Calculated properties

With r2SCAN meta-GGA, we obtain for Cs2H2FCl3 (space group Fmm2) (-1.2% uniaxial strain along [100]) a mean atomic volume of 28.0 A^3/atom.
With TASK, we obtain for Rh₂CaO₆ (space group P3̄1m, No. 162) a theoretical bandgap energy of 0.00 eV.
With PET-OMat-S (machine-learned potential), we obtain for cubic ZrO₂ (space group Fm3̄m, No. 225) a mean atomic volume of 11.2 A^3/atom. Experimentally, it has a volume of 10.99 Å³/atom (diffraction).
Calculations on PbV₂ (space group I4/mmm, No. 139) with HSE06 hybrid DFT yield a formation enthalpy of 0.19 eV atom⁻¹.